In3PAsSb (space group Pm), under uniaxial strain of -1.2% in the [100] direction by r2SCAN -> unit cell dimension a 7.501 Å, cell length b 4.394 Å, length of lattice vector c 10.73 Å, mass density 5.370 g/cm^3, avg. NN distance rNN 2.621 Å, shortest Sb nearest-neighbour distance 2.770 Å
Nb2Se3 (space group P2_1/m) by r2SCAN -> unit cell dimension a 6.604 Å, cell length b 3.471 Å, length of lattice vector c 9.279 Å, mass density 6.805 g/cm^3, avg. NN distance rNN 2.578 Å, β (conventional cell) 104.1 deg; vs experimental value: a = 6.503, b = 3.434, c = 9.215 Å (diffraction, on the paper's own axes), density 7.012 g/cm³ (Mo2S3 type, X-ray density, X-ray diffraction)
Ni2PtCu4Al3 (space group P3m1), under 16 GPa by r2SCAN -> unit cell dimension a 3.891 Å, length of lattice vector c 9.595 Å, mass density 8.546 g/cm^3, avg. NN distance rNN 2.321 Å, shortest Pt nearest-neighbour distance 2.485 Å, maximum distance from Pt to its first-shell neighbors 2.854 Å
LaAgW2O8 (space group I-4) by HSE06 -> unit cell dimension a 5.421 Å, length of lattice vector c 11.64 Å, mass density 7.205 g/cm^3, avg. NN distance rNN 1.911 Å, shortest Ag nearest-neighbour distance 2.569 Å, maximum distance from Ag to its first-shell neighbors 2.647 Å
LaNiGa3 (space group I4mm), under uniaxial strain of -0.75% in the [001] direction by r2SCAN -> unit cell dimension a 4.286 Å, length of lattice vector c 10.15 Å, mass density 7.244 g/cm^3, avg. NN distance rNN 2.534 Å, shortest Ga nearest-neighbour distance 2.353 Å, maximum distance from Ga to its first-shell neighbors 2.398 Å
CSe2 (space group Pa-3) by r²SCAN+rVV10 -> unit cell dimension a 7.062 Å, mass density 3.205 g/cm^3, avg. NN distance rNN 1.692 Å
NbO2 (space group I41/amd), -3% biaxial strain in the (001) plane by r2SCAN -> unit cell dimension a 3.892 Å, length of lattice vector c 8.895 Å, mass density 6.156 g/cm^3, avg. NN distance rNN 1.947 Å, shortest Nb nearest-neighbour distance 1.947 Å, maximum distance from Nb to its first-shell neighbors 2.178 Å; vs experimental value: unstrained NbO2 (tetragonal, I41/a): density 5.9 g/cm³ (theoretical density)
TiCuAgF8 (space group P3m1), under 16 GPa by r2SCAN -> unit cell dimension a 6.075 Å, length of lattice vector c 3.905 Å, mass density 4.940 g/cm^3, avg. NN distance rNN 1.873 Å, shortest F nearest-neighbour distance 1.828 Å, maximum distance from F to its first-shell neighbors 1.955 Å
Sc4RuCo (space group I422) by r2SCAN -> unit cell dimension a 6.311 Å, length of lattice vector c 5.775 Å, mass density 4.907 g/cm^3, avg. NN distance rNN 2.732 Å, shortest Sc nearest-neighbour distance 2.732 Å, maximum distance from Sc to its first-shell neighbors 2.732 Å
In4SiO8 (space group C2/m) by r2SCAN -> unit cell dimension a 13.23 Å, cell length b 3.191 Å, length of lattice vector c 10.10 Å, mass density 6.040 g/cm^3, avg. NN distance rNN 1.965 Å, β (conventional cell) 127.5 deg
ZrPt2In (space group P4_2/mmc) by r2SCAN (remark: doubtful: the k-mesh, or the interpolation on it, may be too coarse) -> unit cell dimension a 6.682 Å, length of lattice vector c 6.614 Å
LaNiCuSi2 (space group P4/nmm), +1.5% (001) biaxial strain by r2SCAN -> unit cell dimension a 4.176 Å, length of lattice vector c 9.613 Å, mass density 6.285 g/cm^3, avg. NN distance rNN 2.547 Å, shortest Cu nearest-neighbour distance 2.467 Å, maximum distance from Cu to its first-shell neighbors 2.467 Å
Hf2GeSiO8 (space group P-4m2) by PBEsol -> unit cell dimension a 3.761 Å, length of lattice vector c 9.957 Å, mass density 6.905 g/cm^3, avg. NN distance rNN 1.880 Å, shortest Si nearest-neighbour distance 1.737 Å, maximum distance from Si to its first-shell neighbors 1.901 Å
high cristobalite (silica), under uniaxial strain of +4.5% in the [111] direction by r2SCAN -> unit cell dimension a 7.459 Å, mass density 1.927 g/cm^3, avg. NN distance rNN 1.613 Å, shortest O nearest-neighbour distance 1.608 Å, maximum distance from O to its first-shell neighbors 1.638 Å, mean lateral strain ε_lat -1.160 %; vs experimental value: unstrained SiO2 (cristobalite (C9 type), Fd-3m): a = 7.12 Å; unstrained SiO2 (α-cristobalite (high-temperature form), Fd-3m): density 2.22 g/cm³
Zr3Co4Ge2Si2 (space group Immm) by r2SCAN -> unit cell dimension a 3.777 Å, cell length b 6.496 Å, length of lattice vector c 12.83 Å, mass density 7.498 g/cm^3, avg. NN distance rNN 2.453 Å
Ga4NP2As (space group Pm) by PBEsol -> unit cell dimension a 6.081 Å, cell length b 3.705 Å, length of lattice vector c 6.450 Å, mass density 4.910 g/cm^3, avg. NN distance rNN 2.172 Å, β (conventional cell) 90.44 deg
TaPd6Zn (space group P4/mmm), under 6 GPa by r2SCAN -> unit cell dimension a 3.885 Å, length of lattice vector c 7.662 Å, mass density 12.71 g/cm^3, avg. NN distance rNN 2.723 Å, shortest Zn nearest-neighbour distance 2.737 Å, maximum distance from Zn to its first-shell neighbors 2.747 Å
InGeS3 (space group C2/m) by r²SCAN+D3(BJ) -> unit cell dimension a 12.29 Å, cell length b 3.628 Å, length of lattice vector c 10.12 Å, mass density 4.175 g/cm^3, avg. NN distance rNN 2.311 Å, β (conventional cell) 90.56 deg
Cu2V2Se3S3 (space group Pm) by r²SCAN+D3(BJ) -> unit cell dimension a 6.536 Å, cell length b 3.287 Å, length of lattice vector c 8.878 Å, mass density 5.255 g/cm^3, avg. NN distance rNN 2.361 Å, β (conventional cell) 111.4 deg
InAlPSb (space group P21/m) by PBEsol -> unit cell dimension a 3.667 Å, cell length b 4.951 Å, length of lattice vector c 9.764 Å, mass density 5.527 g/cm^3, avg. NN distance rNN 2.589 Å, β (conventional cell) 93.19 deg
Y2CI2 (space group P-3m1) by r²SCAN+D3(BJ) -> unit cell dimension a 3.856 Å, length of lattice vector c 10.48 Å, mass density 5.458 g/cm^3, avg. NN distance rNN 2.788 Å; vs experimental value: a = 3.922, c = 10.404 Å
Mn3Fe3PdNi (space group Cmcm), under 3 GPa by PBEsol -> unit cell dimension a 7.991 Å, cell length b 8.042 Å, length of lattice vector c 5.810 Å, mass density 8.849 g/cm^3, avg. NN distance rNN 2.444 Å, shortest Ni nearest-neighbour distance 2.412 Å
V8Au (space group I4/mmm), under uniaxial strain of +2% in the [001] direction by r2SCAN -> unit cell dimension a 8.870 Å, length of lattice vector c 3.153 Å, mass density 8.094 g/cm^3, avg. NN distance rNN 2.555 Å, shortest Au nearest-neighbour distance 2.693 Å, maximum distance from Au to its first-shell neighbors 3.153 Å
C8H8Br4 (space group P2_1/c) by r²SCAN+D3(BJ) -> unit cell dimension a 6.535 Å, cell length b 12.35 Å, length of lattice vector c 8.213 Å, mass density 2.682 g/cm^3, avg. NN distance rNN 1.301 Å, β (conventional cell) 127.6 deg; vs experimental value: a = 6.603 Å (173 K, X-ray diffraction, on the paper's own axes)
Ag3HfF7 (space group Cm), under uniaxial strain of +2.4% in the [100] direction by r2SCAN -> unit cell dimension a 7.899 Å, cell length b 7.409 Å, length of lattice vector c 6.269 Å, mass density 6.700 g/cm^3, avg. NN distance rNN 2.132 Å, shortest Ag nearest-neighbour distance 2.318 Å
Mg3HgZn4Se8 (space group P3m1), -3% (0001) biaxial strain by HSE06 -> unit cell dimension a 4.011 Å, length of lattice vector c 27.69 Å, mass density 5.023 g/cm^3, avg. NN distance rNN 2.483 Å, shortest Zn nearest-neighbour distance 2.456 Å, maximum distance from Zn to its first-shell neighbors 2.469 Å
WInO4 (space group Cmmm), under uniaxial strain of +1% in the [010] direction by r2SCAN -> unit cell dimension a 6.785 Å, cell length b 7.077 Å, length of lattice vector c 3.046 Å, mass density 8.233 g/cm^3, avg. NN distance rNN 1.985 Å, shortest W nearest-neighbour distance 1.900 Å
Nb3W6Ta2Mo (space group Immm), under 1.5 GPa by r2SCAN -> unit cell dimension a 4.535 Å, cell length b 9.075 Å, length of lattice vector c 9.612 Å, mass density 15.44 g/cm^3, avg. NN distance rNN 2.764 Å, shortest Nb nearest-neighbour distance 2.756 Å
B2 HfRu, under uniaxial strain of +1.5% in the [111] direction by r2SCAN -> unit cell dimension a 3.231 Å, mass density 13.77 g/cm^3, avg. NN distance rNN 2.786 Å, shortest Hf nearest-neighbour distance 2.786 Å, maximum distance from Hf to its first-shell neighbors 2.835 Å, mean lateral strain ε_lat -0.470 %; vs experimental value: unstrained HfRu (Pm-3m): a = 3.225 Å (diffraction)
Ba3Ti2MnO9 (space group P6_3/mmc) by PBE+U -> unit cell dimension a 5.734 Å, length of lattice vector c 13.95 Å; vs experimental value: a = 5.74, c = 14.1 Å (hexagonal BaTiO3 type)
La4Ge2SSe (space group Cmmm) by r2SCAN -> unit cell dimension a 8.698 Å, cell length b 12.26 Å, length of lattice vector c 4.347 Å, mass density 5.820 g/cm^3, avg. NN distance rNN 3.051 Å, shortest La nearest-neighbour distance 3.036 Å
Mg2Ni2Al (space group Immm) by r2SCAN -> unit cell dimension a 3.825 Å, cell length b 5.108 Å, length of lattice vector c 7.705 Å, mass density 4.257 g/cm^3, avg. NN distance rNN 2.485 Å, shortest Al nearest-neighbour distance 2.347 Å